First-principles data

* CuNiCo (P4mm): PBEsol V/N 10.7 Å³ per atom
* Ga2TiHfSb2 (Imma): OFR2 V/N 19.9 Å³ per atom
* SnScO2 (R-3m): PBEsol V/N 14.7 Å³ per atom
* In2Cu2Co (P3m1), pressurized to 8 GPa: r2SCAN (remark: doubtful) V/N 15.3 Å³ per atom
* ZnPd2Mo (I4/mmm): r2SCAN V/N 14.6 Å³ per atom
* Ga2Hf4CN (P-3m1): PBEsol V/N 15.5 Å³ per atom
* FeCo2Zn (Fm-3m): r2SCAN V/N 11.4 Å³ per atom
* AlSb (P63/mmc): PET-MAD-S 1.6 (machine-learned potential) V/N 23.4 Å³ per atom; vs expt.: AlSb (F-43m): volume = 28.86 Å³/atom (diffraction)
* kesterite SnZnAg2Te4, under biaxial strain of +1.5% in the (001) plane: PET-OMat-S (machine-learned potential) V/N 33.5 Å³ per atom
* GaAg2BSSe3 (P1), under biaxial strain of +1% in the (001) plane: PBEsol V/N 20.5 Å³ per atom
* Ir3Ru3Ti3Cd2Mg (Imm2): r2SCAN V/N 15.1 Å³ per atom
* Hf4Si3Ge (Pm): PBEsol V/N 16.9 Å³ per atom